First-principles data

HSE06@PBE run on InGaS₂ (P3m1) finished: calculated direct band gap = 1.774 eV
PET-OMat-S (machine-learned potential) run on In3AlGa2P6 (P31m), -1% biaxial strain in the (0001) plane finished: average volume per atom = 23 Å³/atom
PBE run on PtNiCu₂ (C2/m), P = 4.5 GPa finished: cell length a = 8.602 angstrom, unit-cell parameter b = 2.657 angstrom, unit-cell parameter c = 4.430 angstrom, volumetric mass density = 12.75 g/cm3, ⟨d_NN⟩ = 2.540 angstrom, shortest bond length from Ni to its first coordination sphere = 2.544 angstrom
PET-MAD-S 1.6 (machine-learned potential) run on NaAsTe₂ (P4/mbm) (remark: without LO-TO splitting) finished: highest phonon wavenumber at q = 0 (without LO–TO splitting) = 162 cm⁻¹
GW (G0W0 from PBE) run on cubic perovskite lead metastannate, P = 2 GPa finished: calculated direct band gap = 4.090 eV [experiment: PbSnO3 (Fd-3m) at ambient pressure: band gap 2.8 eV (powder, UV-vis diffuse reflectance)]
PBEsol run on Ta2W3CN4 (Amm2), +1% uniaxial strain along [001] finished: DOS within ~0.2 eV of E_F = 0.329 states/eV per atom, ΔE vs. the undeformed cell = 1.905 meV atom⁻¹, tension-positive uniaxial stress = 5.928 GPa
TPSS run on WMoS4, sheet, +3% uniaxial strain in its plane, at right angles to a shortest lattice vector finished: calculated direct band gap = 1.705 eV
PBEsol run on Mg5ZnS6 (C2/m) finished: volumetric mass density = 3.067 g/cm3, ⟨d_NN⟩ = 2.563 angstrom, cell length a = 18.92 angstrom, unit-cell parameter b = 3.644 angstrom, unit-cell parameter c = 6.314 angstrom, angle between the a and c axes of the conventional cell = 109.4 deg
LDA run on BaCa4Si3 (P4/mmm) (remark: doubtful: it includes the strain energy of another functional's geometry) finished: E_f = -0.4 eV atom⁻¹
RPBE run on Si₂As₃PO₁₄ (P1), (001) biaxial strain, ε_∥ = +2%, ε_⊥ = 0 finished: calculated band gap = 2.3 eV
rev-vdW-DF2 run on MgZnCl₄ (P4̄m2) finished: min. optical phonon freq. at Γ (imag. as negative) = 50.00 cm⁻¹
WC run on HfZr₃O₈ (P4̄m2) finished: average volume per atom = 11 Å³/atom
PBEsol run on galena (lead sulfide) (remark: doubtful: it includes the strain energy of another functional's geometry) finished: E_f = -0.6 eV atom⁻¹ [experiment: formation enthalpy -100.4 kJ/mol (298 K)]
PBE run on FeNi₂ZnAl₂ (Pm), +1% [001] uniaxial strain finished: average volume per atom = 12 Å³/atom
PBE run on MoSnS4 (Cmmm), at 2 GPa finished: DOS within ~0.2 eV of E_F = 0.565 states/eV per atom
r2SCAN run on In2GaAlSe6 (R3) (remark: doubtful: it includes the strain energy of another functional's geometry) finished: E_f = -0.7 eV atom⁻¹
PET-MAD-S 1.6 (machine-learned potential) run on Sc₂AgTiN₄ (P6̄m2) finished: single-crystal elastic constant C44 = 72.59 GPa, ν (Hill average) = 0.380
PBEsol run on Be₃Ga (P6̄m2) finished: average volume per atom = 11 Å³/atom
PBEsol run on FeCo₂ (P6̄m2) finished: net spin moment = 1.5 μ_B/atom
LDA run on W₄SeTe₇ (Pm) finished: average volume per atom = 24 Å³/atom
PBE run on IrCo₂ (C2/c), biaxially strained by -2.25% in the (001) plane finished: cell length a = 7.589 angstrom, unit-cell parameter b = 4.412 angstrom, unit-cell parameter c = 4.934 angstrom, volumetric mass density = 14.55 g/cm3, ⟨d_NN⟩ = 2.515 angstrom, shortest bond length from Co to its first coordination sphere = 2.514 angstrom
MACE-MPA-0 (machine-learned potential) run on SnSi₂Ge₃ (I4̄m2) finished: single-crystal elastic constant C44 = 33.74 GPa
MACE-MPA-0 (machine-learned potential) run on KScRu2O6 (Amm2) finished: min. optical phonon freq. at Γ (imag. as negative) = -45.85 cm⁻¹
Stillinger-Weber (force field) run on CdHg6Se3Te4 (R3m) finished: Hill-averaged shear modulus G_H = 16.66 GPa, Young's modulus (Voigt–Reuss–Hill average) = 44.59 GPa, single-crystal elastic constant C11 = 70.49 GPa, single-crystal elastic constant C12 = 35.16 GPa, single-crystal elastic constant C13 = 32.30 GPa, single-crystal elastic constant C33 = 72.41 GPa